Calculated properties

Task: estimate the r2SCAN meta-GGA result for an ordered AlP<sub>0.25</sub>As<sub>0.5</sub>Sb<sub>0.25</sub>(11-20) slab in P3m1, no. 156 (6.1 Å thick).
Answer: mean nearest-neighbour distance 2.420 Å, vertical distance between the film's topmost and bottommost nuclei 4.927 Å and smallest interatomic separation 2.297 Å

Q: What does AM05 give for a MoNiSi(110) slab in F-43m, no. 216 (9.9 Å thick)?
A: The E<sub>vac</sub> − E<sub>F</sub> is 4.4 eV.

Task: estimate the DFT (PBE) result for a neutral missing N atom (v<sub>N</sub>) (site 1 of 4) in Al<sub>3</sub>N<sub>2</sub>P in P3m1, no. 156 (36 atoms per supercell, pure elements as reference).
Answer: E<sub>form</sub> 5.2 eV

Task: estimate the DFT (PBEsol) result for ordered Mg<sub>0.25</sub>Cd<sub>0.75</sub>F<sub>2</sub> in Pm-3m, no. 221.
Answer: ε<sub>∞</sub> (isotropic average) 2.686, n<sub>avg</sub> (long-wavelength limit, mean over directions) 1.639 and linear birefringence (e-ray index minus o-ray index) 0.000

Q: What does PBEsol+D3(BJ) give for a wurtzite ZnSe(10-10) slab (13.8 Å thick)?
A: The E<sub>vac</sub> − E<sub>VBM</sub> is 5.7 eV.
Experimentally, ZnSe (F-43m) has an ionisation energy of 6.76 eV.

Q: What does DFT (PBE) give for Cs2ClBr in P4/mmm?
A: The cell parameter a is 5.118 Å, the lattice constant c is 7.238 Å, the theoretical density is 3.339 g/cm3, the mean nearest-neighbour distance is 3.619 Å and the average bond length from Cs to its 6 closest atoms is 3.619 Å.

Q: What does PBE+D3 give for the (100) surface of Ga3PAs2 in Imm2 (8.0 Å film)?
A: The electron affinity χ is 3.9 eV.

Q: What does DFT (PBEsol) give for a LiCuHBr(11-20) slab in R3m, no. 160 (3.8 Å thick) (remark: doubtful: it includes the strain energy of another functional's geometry)?
A: The surface energy per unit area is 0.2 J m⁻².

Task: estimate the DFT (PBE) result for a (110)-oriented surface of sinoite (Si<sub>2</sub>N<sub>2</sub>O) (18.9 Å thick).
Answer: E<sub>vac</sub> − E<sub>VBM</sub> 6.7 eV

Task: estimate the DFT (PBE) result for InScO3 in R3c.
Answer: calculated lowest direct bandgap 2.759 eV

Q: What does r2SCAN meta-GGA give for Na<sub>2</sub>PdC<sub>2</sub> in P-3m1, no. 164?
A: The cell parameter a is 4.432 Å, the lattice constant c is 5.244 Å, the theoretical density is 3.284 g/cm3, the mean nearest-neighbour distance is 1.946 Å and the smallest interatomic separation is 1.262 Å.
Experiment gives Na2PdC2 (P-3m1) a = 4.464 Å (powder diffraction).

Task: estimate the DFT (PBEsol) result for AuCuBi in P4/nmm, no. 129.
Answer: electronic density of states near the Fermi level (within about 0.2 eV) 0.375 states/eV per atom

Task: estimate the DFT (PBEsol) result for a neutral missing Zn atom (v<sub>Zn</sub>) (site 1 of 2) in MgZn<sub>2</sub>O<sub>3</sub> in Cmc2<sub>1</sub>, no. 36 (24 atoms/cell).
Answer: total magnetic moment per cell 1.998 Bohr magnetons and largest single-site spin moment (m<sub>max</sub>) 0.355 Bohr magnetons

Task: estimate the DFT (PBE) result for an AuCuSn<sub>2</sub>(001) slab in Pnnm, no. 58 (6.5 Å thick).
Answer: electronic density of states near the Fermi level (within about 0.2 eV) 0.707 states/eV per atom

Q: What does r2SCAN meta-GGA give for NiFe in Pmmn?
A: The net spin moment is 1.7 μB/atom.
Experimentally, Fe0.5Ni0.5 (alloy, Fm-3m) has a saturation moment per atom of 1.65 μB (magnetisation).

Q: What does vdW-DF-C09 give for cotunnite-type CaF<sub>2</sub>?
A: The V/N is 12 Å3/atom.
Measurements on CaF2 (Fm-3m) find a volume of 13.59 Å³/atom (diffraction).